Simulation summary

Zr3TiTe8 in R-3m, free-standing 2D crystal, 2 layers / HSE12s / calculated band-gap energy: 0.00 eV
wurtzite CdTe, (10-10) face, 7.9 Å film / PBEsol / calculated band-gap energy: 1.40 eV [experiment: CdTe (P63mc): band gap = 1.47 eV (film, UV-Vis absorption)]